DFT results

AgAl<sub>2</sub>Cu<sub>5</sub> (P4/mmm); PET-OMat-S (machine-learned potential); softest optical mode frequency at q = 0 (negative if unstable): 102.3 cm-1
Br<sub>4</sub>Cl<sub>2</sub>CsSbZn (C2); PET-OMat-S (machine-learned potential); bulk modulus B: 12 GPa
OSSb (I4/mmm), -1% uniaxial strain along [110]; LDA; DOS within ~0.2 eV of E<sub>F</sub>: 0.102 states/eV per atom
RbKCd₂As₂ (P4mm, tetragonal); r²SCAN; formation enthalpy: -0.55 eV atom⁻¹
Co<sub>2</sub>Ni<sub>2</sub>Ru (R-3m), +1.6% biaxial strain in the (0001) plane, other dimensions held; GGA-PBEsol; softest optical mode frequency at q = 0 (negative if unstable): 85.43 cm-1
Sc3CuO6 (P-1); LDA+U; CBM effective mass: 1.40 m₀
Ag<sub>2</sub>AuTi (I4/mmm); GGA-PBEsol; bulk modulus B: 145 GPa
IrNi<sub>3</sub>Y<sub>2</sub> (R-3m), on the lattice of Sc2IrNi3; r²SCAN; basal-plane resistivity due to electron-phonon scattering at 300 K: 28.02 μΩ-cm; c-axis electron-phonon resistivity at 300 K: 30.11 μΩ-cm; λ<sub>ep</sub>: 0.414; electronic mean free path ℓ at 300 K: 3.934 nm
LiZrPtGa (F-43m); r²SCAN; isotropic average of the lattice thermal conductivity tensor at 300 K: 9.236 W/(m K); isotopically pure lattice thermal conductivity κ<sub>pure</sub> at 300 K, averaged over x, y and z: 9.534 W/(m K)
Al<sub>3</sub>Ga<sub>2</sub>N<sub>5</sub> (Imm2); PBEsol+D3(BJ); hole conductivity effective mass (directional harmonic mean): 0.883 m₀
Rb3KPo2 (P-4m2); r²SCAN (remark: doubtful); hole conductivity effective mass (directional harmonic mean): 2.402 m₀
O<sub>8</sub>Rb<sub>3</sub>Ta (I-42m); PET-OMAD-S (machine-learned potential); C<sub>44</sub>: 8.39 GPa; ν<sub>H</sub>: 0.349; longitudinal wave speed c<sub>L</sub> in a polycrystal: 3.162 km s⁻¹; S-wave velocity of the polycrystalline material: 1.523 km s⁻¹; Debye temperature from elastic wave velocities: 200.2 K
MgZn3Te4 (P-4m2); r²SCAN; formation enthalpy: -0.68 eV atom⁻¹
Al4AsSbBi2 (P2/m), at 1.5 GPa; GGA-PBEsol; softest optical mode frequency at q = 0 (negative if unstable): -33.44 cm-1
BaPt3Ag2 (P6/mmm); r²SCAN (remark: without LO-TO splitting); highest-frequency Γ mode without LO–TO splitting: 206 cm-1
Ti2Al3 (P4/m); PET-MAD-S 1.6 (machine-learned potential); bulk modulus B: 104 GPa
InPS<sub>4</sub> (I-4); HSE06+BSE; lowest direct exciton binding energy: 0.352 eV; index of refraction at 589 nm (excitons included): 2.566 [experiment: refractive index = 2.3963 (at 546 nm, in the basal plane)]
Rb2LuScS4 (P-3m1); SCAN+rVV10; CBM effective mass: 0.75 m₀
CuAlCl₄ (I-4, tetragonal); HSE; D<sub>calc</sub>: 2.346 g/cm3; mean nearest-neighbour distance: 2.185 Å; c-axis length: 9.990 Å; Cu-site bond length averaged over the 4 nearest neighbours: 2.360 Å
AsGa<sub>3</sub>N<sub>3</sub>Sb (P3m1), on the lattice of Ga3AlN3As; HSE; computed band gap: 0.00 eV
AgBrK<sub>2</sub>O (P4/mmm); GAM; C<sub>33</sub>: 93.49 GPa; C<sub>44</sub>: 10.44 GPa; ν<sub>H</sub>: 0.269; longitudinal wave speed c<sub>L</sub> in a polycrystal: 3.576 km s⁻¹; S-wave velocity of the polycrystalline material: 2.011 km s⁻¹; Debye temperature from elastic wave velocities: 222.9 K
zircon LuO<sub>4</sub>V, +2.4% biaxial strain in the (001) plane; OFR2; computed band gap: 3.13 eV [experiment: LuO4V (I41/amd): optical gap = 3.76 eV (at an unstated temperature, by optical absorption, on a single crystal)]
Au<sub>4</sub>LiNi (P4/mmm); HSE; formation enthalpy: -0.10 eV atom⁻¹
Pb4CdTe5 (R-3m); GW (G0W0@PBE); computed band gap: 0.61 eV
rhombohedral perovskite CuLaO<sub>3</sub>, -1.5% biaxial strain in the (10-10) plane, other dimensions held; PET-OMAD-S (machine-learned potential); softest optical mode frequency at q = 0 (negative if unstable): 95.08 cm-1
Ga2AlN3 (P3m1), at 10 GPa; PET-MAD-S 1.6 (machine-learned potential); average volume per atom: 10.6 A^3/atom
GeO<sub>4</sub>Ti (I4<sub>1</sub>/a), on the lattice of HfGeO4; LDA; computed band gap: 2.23 eV
S<sub>4</sub>Sn<sub>5</sub>Te (C2/m); PET-OMAD-S (machine-learned potential); bulk modulus B: 52 GPa
S<sub>3</sub>SeSnTi (Pm), at 2 GPa; r2SCAN+D3(BJ) (remark: without LO-TO splitting); highest-frequency Γ mode without LO–TO splitting: 355 cm-1
HfPtSi (F-43m); LDA; CBM effective mass: 1.10 m₀
AlPt<sub>3</sub> (P-6m2), on the lattice of Au3Al; GGA-PBEsol (remark: doubtful); mean Fermi speed: 5.424 10⁵ m/s
Ba3PtO4 (I4/mmm), +1% biaxial strain in the (001) plane, other dimensions held; BEEF-vdW; E(ε) − E(0): 2.959 meV per atom; mean in-plane stress σ<sub>∥</sub> (positive = tensile): 2.693 GPa